DFT results

Formula, Symmetry, System, Method, Remark, Result, observed
triclinic NaCoTaO4, P1, -, r²SCAN+U, -, maximum local magnetic moment 2.56 Bohr magnetons; magnetic polarization J 0.00 T; energy gain of the FM state over the most stable alternative spin configuration -1.5 meV per magnetic atom, -
trigonal AlSi3C3N, P3m1, -, HSE06 hybrid DFT, -, theoretical min. direct gap 4.58 eV, -
Ni2Pd3, I4/mmm, (310) surface, r2SCAN meta-GGA, -, specific surface energy 1.68 J m⁻², -
LiMgPdSn-type MnFeCoGe, -, -, r2SCAN meta-GGA, -, cell volume per atom 11.4 Å3/atom, -
trigonal SrGa2O3S, P-31c, -, r²SCANh, -, theoretical min. direct gap 4.61 eV; theoretical band-gap energy (incl. SOC) 4.30 eV; ρ_calc 4.50 g cm⁻³; ΔE vs. competing phases 13 meV atom⁻¹, -
4H-BaMnO3, P63/mmc, (11-20) surface, r²SCAN+U, -, specific surface energy 1.18 J m⁻², -
Sr2AgF7, P-1, -, r²SCAN+rVV10, -, theoretical min. direct gap 1.35 eV, -
HfPtIn, F-43m, -, r2SCAN meta-GGA, the magnetic order is undecided, net magnetic moment μ 0.16 μ_B/atom, -
MnGe2O4(AsO4), P1, -, HSE06 hybrid DFT, the magnetic order is undecided, net magnetic moment μ 0.00 μ_B/atom, -
W2AlB2, Cmmm, -, GGA-PBEsol, -, net magnetic moment μ 0.00 μ_B/atom, -
tetragonal RbK2I2, P4/nmm, -, rev-vdW-DF2, -, ρ_calc 2.61 g cm⁻³; ΔE vs. competing phases 34 meV atom⁻¹; total DOS at the Fermi energy 0.22 per eV per atom, -
La2SnO5, P63/mmc, -, r²SCAN+rVV10, -, E_f -2.86 eV per atom, -
NiCr2S4, C2/m, -, r2SCAN meta-GGA, -, theoretical energy gap 0.44 eV, -
orthorhombic bismuth metasilicate, Cmc2_1, -, r2SCAN meta-GGA, -, B0 75 GPa, "Bi2SiO5 (monoclinic ferroelectric, Cc): bulk modulus 69 GPa (300 K, high-pressure synchrotron powder XRD)"
orthorhombic Li5AsH2, Cmmm, -, r²SCAN+rVV10, -, cell volume per atom 11.7 Å3/atom, -
tetragonal Li6TiSi, P4/mmm, -, r2SCAN meta-GGA, -, E_f 0.01 eV per atom, -